Computed values

## C$_3$H$_{12}$GaN (R3m, No. 160), under an applied pressure of 2 GPa
HSE06+D3 results
change in volume: -13.05 %

## Sn$_5$Se$_2$I$_6$ (C2/m, No. 12)
rev-vdW-DF2 results
formation energy: -0.71 eV per atom

## GaAuSc (P$\bar{6}$m2, No. 187)
MACE-MPA-0 (machine-learned potential) results
shear modulus (Hill average): 45.09 GPa
Young's modulus (Hill average): 116.8 GPa
elastic constant C11: 189.6 GPa
elastic constant C12: 95.69 GPa
elastic constant C13: 48.19 GPa
elastic constant C33: 126.3 GPa

## Zn4TeSSe2 (Cm)
DFT-r2SCAN results
lattice constant a: 13.24 Å
lattice constant b: 8.066 Å
lattice constant c: 9.613 Å
density: 5.162 g/cm³
mean distance to the nearest neighbour: 2.415 Å
β of the conventional cell: 133.5 °

## Hg$_3$Cd$_3$TeS$_3$Se$_2$ (Cm, No. 8)
Stillinger-Weber (force field) results
shear modulus (Hill average): 25.94 GPa
Young's modulus (Hill average): 67.36 GPa
Poisson's ratio (Hill average): 0.298
longitudinal speed of sound in a polycrystal: 3.667 km/s
transverse speed of sound in a polycrystal: 1.967 km/s
elastic Debye temperature: 217.3 K

## Ir$_4$Mg$_2$SrSi$_4$ (I$\bar{4}$2m, No. 121), under an applied pressure of 2.5 GPa
MS0 results
density of states within about 0.4 eV of the Fermi level: 0.382 states/eV per atom

## C$_2$H$_4$S$_2$ (Pna2$_1$, No. 33), under an applied pressure of 4.5 GPa
HISS results
calculated band gap: 3.05 eV

## MoCs$_2$Br$_5$I (I4mm, No. 107), -0.75% biaxial strain parallel to (001)
DFT-PBEsol results
magnetic moment: 0.22 μB per atom

## NiRuSi (P4/nmm, No. 129), cell parameters taken from PtNiSi
DFT-r2SCAN results
density of states within about 0.2 eV of the Fermi level: 0.500 states/eV per atom
spin polarisation near the Fermi level: -48.91 %
shear modulus (Hill average): 82.16 GPa
Young's modulus (Hill average): 216.7 GPa
elastic constant C11: 239.4 GPa
elastic constant C12: 180.0 GPa

## L21 InPd$_2$Mn, +2% biaxial strain parallel to (001)
DFT (LDA) results
orbital moment of the most magnetic element: 0.020 μB
energy relative to the unstrained cell: 0.447 meV/atom
mean in-plane stress, positive in tension: 0.609 GPa

## Kr (Fm$\bar{3}$m, No. 225), under an applied pressure of 4 GPa
rVV10 results
median energy of the optical transitions: 12.08 eV

## GeBi6Te10 (R-3m)
rev-vdW-DF2 results
volume: 33.8 Å³ per atom

## ZnSe (P6$_3$mc, No. 186), -2.4% axial strain in the [11$\bar{2}$0] direction
DFT-r2SCAN results
volume: 22.5 Å³ per atom
expt.: unstrained ZnSe (F-43m): volume = 22.55 Å³/atom (diffraction)

## Al$_4$Co$_5$Si (P4/mmm, No. 123)
PET-OMat-S (machine-learned potential) results
lowest optical phonon at the zone centre (negative if imaginary): 99.46 cm⁻¹

## GeTa$_4$C$_4$Sn (I$\bar{4}$, No. 82)
DFT-PBEsol results
volume: 15.9 Å³ per atom

## C$_{20}$H$_{13}$Br$_2$Sb (P$\bar{1}$, No. 2)
DFT (LDA) results
remark: doubtful: it includes the strain energy of another functional's geometry
formation energy: 0.05 eV per atom

## Hf$_2$OF$_5$ (Immm, No. 71)
DFT-PBEsol results
calculated band gap: 0.00 eV

## Ge$_2$CdS$_2$Te (P$\bar{3}$m1, No. 164)
r2SCANh results
calculated smallest direct gap: 1.627 eV

## Pd$_5$Ir$_3$ (P4/mmm, No. 123)
vdW-DF-C09 results
density of states within about 0.2 eV of the Fermi level: 1.544 states/eV per atom

## Al$_2$Au$_2$Sr (P4/nmm, No. 129)
MACE-MPA-0 (machine-learned potential) results
formation energy: -0.65 eV per atom

## cubic MnCsCl$_3$, -1.5% biaxial strain parallel to (001)
DFT (LDA) results
magnetic moment: 0.00 μB per atom

## WMnAg$_2$O$_6$ (R3, No. 146)
DFT-HSE06 results
magnetic moment: 0.30 μB per atom

## Sn$_2$Si$_4$GeC (Pm, No. 6), under an applied pressure of 3 GPa
DFT-HSE06 results
calculated band gap: 0.00 eV

## Zn$_5$BeS$_4$Te$_2$ (R3, No. 146)
DFT-HSE06 results
calculated smallest direct gap: 2.214 eV
median energy of the optical transitions: 6.681 eV

## TiNb3Ga4 (Pmm2)
DFT-PBEsol results
elastic Debye temperature: 402.5 K

## GeH$_3$BrClF (Pnma, No. 62)
r2SCAN+D3(BJ) results
calculated smallest direct gap: 2.830 eV

## CaPb$_2$B$_6$O$_{12}$ (R$\bar{3}$, No. 148), -0.75% biaxial strain parallel to (0001)
rev-vdW-DF2 results
hole mass (harmonic mean over directions): 1.563 m_e
energy relative to the unstrained cell: 0.960 meV/atom
mean in-plane stress, positive in tension: -1.391 GPa

## Pb$_3$PdP$_4$ (I$\bar{4}$2m, No. 121)
SevenNet-l3i5 (machine-learned potential) results
formation energy: 0.09 eV per atom

## GaB5N3As3 (Cm)
DFT-PBEsol results
volume: 12.1 Å³ per atom

## V$_7$Ta (I4/mmm, No. 139)
DFT-r2SCAN results
volume: 13.9 Å³ per atom

## PtIrSr$_2$Si$_2$ (P$\bar{4}$m2, No. 115), shear strain of +3.6% between the [100] and [001] directions
DFT-r2SCAN results
density of states within about 0.2 eV of the Fermi level: 0.297 states/eV per atom
energy relative to the unstrained cell: 2.183 meV/atom
shear stress: 0.791 GPa

## MnBa$_2$O$_3$ (P$\bar{3}$m1, No. 164)
HSE03 results
largest spin moment on one atom: 4.594 μB